Calculated properties

Q: What does LDA give for trigonal H2CdO2 (No. 164) (-0.8% biaxial strain parallel to (0001))?
A: The volume per atom is 9 A^3/atom.
Experiment gives unstrained H2CdO2 (Cm) a volume of 9.85 Å³/atom (diffraction).

Task: estimate the MEAM (force field) result for dhcp Al (P63/mmc).
Answer: volume per atom 17 A^3/atom
Experiment gives Al (Fm-3m) a volume of 16.41 Å³/atom (diffraction).

Q: What does MACE-MPA-0 (machine-learned potential) give for monoclinic ordered In0.125Ga0.875P0.625As0.375 (No. 8) (uniaxially strained by -1% along [010])?
A: The volume per atom is 22 A^3/atom.

Task: estimate the AM05 result for body-centered cubic Ta (at a pressure of 20 GPa).
Answer: volume per atom 16 A^3/atom
Experimentally, Ta (Im-3m) at ambient pressure has a volume of 18.01 Å³/atom (diffraction).

Q: What does PET-OMat-S (machine-learned potential) give for hexagonal ordered W0.5Mo0.5Ru3 (No. 187) (-2% biaxial strain parallel to (0001))?
A: The volume per atom is 14 A^3/atom.

Q: What does LDA give for cubic perovskite CsPbF3?
A: The volume per atom is 21 A^3/atom.
When it is measured, the volume is 22.12 Å³/atom (diffraction).

Task: estimate the GFN1-xTB (tight binding) result for trigonal In2Ga3AlP6 (No. 156).
Answer: volume per atom 23 A^3/atom

Q: What does PET-OMAD-S (machine-learned potential) give for rhombohedral PtAgCu2 (No. 166) (uniaxially strained by -0.8% along [0001])?
A: The volume per atom is 14 A^3/atom.

Task: estimate the MACE-MPA-0 (machine-learned potential) result for tetragonal ordered InCl0.5Br0.5 (No. 123).
Answer: volume per atom 31 A^3/atom

Q: What does WC give for trigonal Pt2Al3 (No. 164) (at a pressure of 5 GPa)?
A: The volume per atom is 16 A^3/atom.

Q: What does PBEsol give for TlCu4Se3 (P4/mmm)?
A: The volume per atom is 19 A^3/atom.

Q: What does AM05 give for tetragonal Ni (No. 139)?
A: The volume per atom is 10 A^3/atom.
Experimentally, Ni (Fm-3m) has a volume of 10.94 Å³/atom (diffraction).

Task: estimate the PET-OMat-S (machine-learned potential) result for ScCu3In2O6 (C2/m) (-0.8% biaxial strain in the (001) plane).
Answer: volume per atom 14 A^3/atom

Task: estimate the r²SCAN result for filled skutterudite NaFe4Sb12.
Answer: volume per atom 23 A^3/atom

Task: estimate the rev-vdW-DF2 result for VS2 (P63mc).
Answer: volume per atom 17 A^3/atom

Q: What does PBE give for tetragonal PbCuPF (No. 123)?
A: The volume per atom is 20 A^3/atom.

Q: What does optB88-vdW give for Cs2NaSbCl6 double perovskite (No. 225)?
A: The volume per atom is 31 A^3/atom.

Q: What does PBEsol give for orthorhombic MgTiGeO5 (No. 38)?
A: The volume per atom is 11 A^3/atom.

Q: What does PET-OMAD-S (machine-learned potential) give for cubic Sn2AuIn (No. 225)?
A: The volume per atom is 23 A^3/atom.

Q: What does PET-MAD-S 1.6 (machine-learned potential) give for wurtz-stannite Li2CdSnS4 (+2.4% biaxial strain parallel to (001))?
A: The volume per atom is 24 A^3/atom.
Experimentally, unstrained Li2CdSnS4 (Pmn21) has a volume of 22.48 Å³/atom (296 K, diffraction).

Q: What does MACE-MPA-0 (machine-learned potential) give for K2NiF4-type Ca2SiO4 (No. 139) (+1% biaxial strain parallel to (110))?
A: The volume per atom is 11 A^3/atom.
Experimentally, unstrained Ca2SiO4 (P21/c) has a volume of 12.33 Å³/atom (diffraction).

Task: estimate the PET-OMAD-S (machine-learned potential) result for tetragonal VMoSe5 (No. 107).
Answer: volume per atom 34 A^3/atom

Q: What does PET-OMat-S (machine-learned potential) give for orthorhombic ordered W0.5Mo0.5O3 (No. 51) (Pmma-ordered, unlike-pair fraction 67%)?
A: The volume per atom is 14 A^3/atom.

Task: estimate the GFN1-xTB (tight binding) result for rhombohedral GeSi3C (No. 160) (+2.4% biaxial strain parallel to (0001)).
Answer: volume per atom 19 A^3/atom

Q: What does LDA give for SiGe (I-4m2)?
A: The volume per atom is 16 A^3/atom.

Task: estimate the PBE result for Y2ScInN4 (R3m).
Answer: volume per atom 13 A^3/atom

Q: What does r²SCAN give for orthorhombic Co2PtNi (No. 47)?
A: The volume per atom is 12 A^3/atom.

Task: estimate the r²SCAN result for monoclinic TiTaSi2 (No. 6) (at a pressure of 2.5 GPa).
Answer: volume per atom 15 A^3/atom

Task: estimate the PET-OMAD-S+D3(BJ) (machine-learned potential) result for trigonal HfSSe (No. 156).
Answer: volume per atom 21 A^3/atom

Q: What does LDA give for cubic ordered GeZr0.5Ti0.5O3 (No. 225)?
A: The volume per atom is 12 A^3/atom.

Q: What does PET-MAD-S 1.6 (machine-learned potential) give for LiNa5S6 (Amm2)?
A: The volume per atom is 21 A^3/atom.

Q: What does GFN1-xTB (tight binding) give for Ga3Al3NAs5 (Pmm2)?
A: The volume per atom is 21 A^3/atom.